orthorhombic MnCoSi in Pnma
functional: r²SCAN
average volume per atom: 12.0 Å3/atom
experimental value: volume 12.34 Å³/atom (diffraction)

ordered Cd$_{0.2}$Zn$_{0.8}$S in Imm2, #44
functional: PET-OMAD-S (machine-learned potential)
average volume per atom: 20.2 Å3/atom

LuWO4 in C2/c
functional: r²SCAN
average volume per atom: 11.8 Å3/atom

Mg$_{6}$Ir$_{4}$ZnCdSi$_{4}$ in Cm, #8
functional: MACE-MPA-0 (machine-learned potential)
average volume per atom: 16.6 Å3/atom

PdNi$_{4}$Cu$_{4}$ in I4/mmm, #139
functional: PBEsol
average volume per atom: 11.3 Å3/atom

Ru$_{2}$CuAl$_{3}$ in Cmmm, #65
functional: MACE-MPA-0 (machine-learned potential)
average volume per atom: 13.4 Å3/atom

Bi3SbS6 in Cmc21
functional: PET-MAD-S 1.6 (machine-learned potential)
average volume per atom: 27.3 Å3/atom

PbSbO2Cl in Cmcm
functional: PBEsol
average volume per atom: 18.4 Å3/atom
experimental value: volume 18.69 Å³/atom (diffraction)

Fe$_{8}$Ni in I4/mmm, #139
functional: r²SCAN
average volume per atom: 11.6 Å3/atom

NaAlSe$_{2}$ in I$\bar{4}$2d, #122
functional: r²SCAN
average volume per atom: 26.2 Å3/atom
experimental value: NaAlSe2 (C2/c): volume 24.88 Å³/atom (diffraction)

BaMgAgGa in R3m, #160
functional: PBEsol
average volume per atom: 27.4 Å3/atom

NiNbP$_{2}$ in P6$_{3}$/mmc, #194
functional: r²SCAN
average volume per atom: 14.0 Å3/atom
experimental value: NiNbP2 (Pnma): volume 13.78 Å³/atom (diffraction)

Mn$_{2}$Ga$_{2}$Se$_{5}$ in P$\bar{3}$m1, #164
functional: rVV10
remark: not the ground state
average volume per atom: 23.7 Å3/atom

PtAg$_{3}$ in R$\bar{3}$m, #166
functional: r²SCAN
average volume per atom: 16.5 Å3/atom

ZnGa$_{2}$Po$_{4}$ in I$\bar{4}$2m, #121
functional: r²SCAN
average volume per atom: 33.4 Å3/atom

YZr$_{2}$N$_{3}$ in P$\bar{3}$m1, #164
functional: r2SCAN+SOC
average volume per atom: 12.8 Å3/atom